Calculated properties

crystal; symmetry; system; theory; remark; result; experimental value
BiSc4Te3; I4/mmm; (001) slab; r²SCAN+rVV10; -; surface energy γ 0.5 J/m²; -
La5O12V2; C2; -; r²SCAN+U; the magnetic order is undecided; "max. atomic moment 0.75 Bohr magnetons; net magnetization 0.04 T; magnetic energy difference ΔE = E_other − E_FM (lowest-energy other order) 0.0 meV per magnetic atom"; -
TaNi; R-3m; (0001) surface; r²SCAN; -; surface energy γ 2.4 J/m²; -
Co3Mn; Fm-3m; (331) slab; r²SCAN; -; work function φ 4.5 eV; -
AsCuK2Se4; Fddd; -; r²SCAN; -; "D_calc 3.88 g/cm3; formation energy ΔE_cp relative to the most competing phases 41 meV/atom; cohesive energy per atom 3.00 eV per atom"; -
N4SiSr4; P-1; -; r²SCAN+U ΔSCF, scaled to measurement; -; est. first 4f-to-5d transition energy of Ce(III) in absorption 1.34 eV; -
Y3Zn2Al3; Cmcm; interstitial He; r²SCAN; -; Δμ_tot of the cell upon incorporation of a single He atom -0.55 Bohr magnetons; -
InLa7N16O8Ta8; Cm; (01-2) slab; r²SCAN; may be polar; surface energy γ 1.4 J/m²; -
Ba8Sr7TcO2(O2)15; P1; -; HSE; -; theoretical energy band gap 3.2 eV; -
M'-type O4TaY; -; -; r²SCAN; -; enthalpy of formation -3.6 eV per atom; formation enthalpy = -2067 kJ/mol (M' monoclinic, powder, 298 K, oxide melt solution calorimetry with literature oxide enthalpies)
Cu7Mn11O24; P1; -; HSE; -; theoretical energy band gap 1.2 eV; -
Gd5O12Ru2; C2/m; -; r²SCAN; -; volume per atom 14 A^3/atom; -
Li2CdTiO4; P4122; -; r²SCAN; -; volume per atom 10 A^3/atom; -
CrSi; P213; -; GGA-PBEsol; -; "G 135 GPa; elastic modulus (E) 336 GPa"; Young's modulus = 269.78 GPa
NaNbS2; P63/mmc; -; evGW0 from r²SCAN; -; lowest direct quasiparticle bandgap at the evGW₀ level 1.93 eV; -
MgNa2O4Si; Pc; -; HSE; -; theoretical E_g (direct) 5.83 eV; -
Dy4GeTe3; Cmmm; -; r²SCAN+rVV10; -; incompressibility 70 GPa; -
Ca6HfO8; Fm-3m; La_Hf defect; the study of a defect (r²SCAN, against HSE06's band edges, with one trapped carrier's self-interaction removed); -; ΔH_f of the defect at E_F = E_VBM + E_g/2 in its most favorable growth limit 2.08 eV; -
Nb3Sn; P42/n; -; r²SCAN; -; incompressibility 159 GPa; Nb3Sn (Pm-3n): bulk modulus = 160 GPa (300 K)
Li3PS4; I-42m; (101) slab; r²SCAN+rVV10; about 1.1 eV more on a face of like energy; "semilocal electron affinity χ = E_vac − E_C 2.88 eV; ionization energy (IE) calculated with a semilocal XC functional 6.14 eV"; -
Zr3N4; Pnma; -; HSE; -; "theoretical E_g (direct) 0.65 eV; D_calc 6.71 g/cm3; formation energy ΔE_cp relative to the most competing phases 72 meV/atom"; Zr3N4 (cubic (c-Zr3N4), I-43d): band gap = 1.6 eV, density = 7.15 g/cm³
CrNi12Zn3; P4/mmm; -; r²SCAN; -; "max. atomic moment 2.33 Bohr magnetons; net magnetization 0.17 T; magnitude of the spin polarisation P at the Fermi energy 72 %; magnetic energy difference ΔE = E_other − E_FM (lowest-energy other order) 7 meV per magnetic atom"; -
CdGa4SSb4; R3m; H_i defect; the study of a defect (r²SCAN+rVV10, against HSE06's band edges); -; ΔH_f of the defect at E_F = E_VBM + E_g/2 in its most favorable growth limit 1.73 eV; -
Co2Ni3; I4/mmm; -; r²SCAN; -; "D_calc 9.22 g/cm3; formation energy ΔE_cp relative to the most competing phases 8 meV/atom; cohesive energy per atom 4.69 eV per atom; density of states at the Fermi level 0.73 per eV per atom"; Co0.4Ni0.6 (alloy, Fm-3m): density = 9 g/cm³ (film, electrodeposited)
AuC2Hf4N; R-3m; He_i defect; r²SCAN; -; "binding energy of a single interstitial He atom -2.34 eV; ΔV on adding one He atom 4.4 Å³; Δμ_tot of the cell upon incorporation of a single He atom 0.00 Bohr magnetons"; -
RbInMo2O8; P-3m1; -; HSE; -; volume per atom 19 A^3/atom; volume = 18.62 Å³/atom (diffraction)
Ga4Sb2SeSn; I-42m; -; r²SCAN+rVV10; -; "D_calc 5.44 g/cm3; formation energy ΔE_cp relative to the most competing phases 47 meV/atom; cohesive energy per atom 3.21 eV per atom"; -
cubic GaP; -; -; r²SCAN; -; magnetic moment per atom 0.0 μB per atom; -
Cu4K2Se9Y4; C2/m; -; r²SCAN+rVV10; -; "G 31 GPa; elastic modulus (E) 78 GPa"; -
FO5TiTlW; Ima2; -; HSEsol; -; volume per atom 15 A^3/atom; -
S28Si5Y12; P3; -; r²SCAN; -; magnetic moment per atom 0.0 μB per atom; -
Pt2SnTe3; P-3m1; -; r²SCAN+rVV10; -; incompressibility 61 GPa; -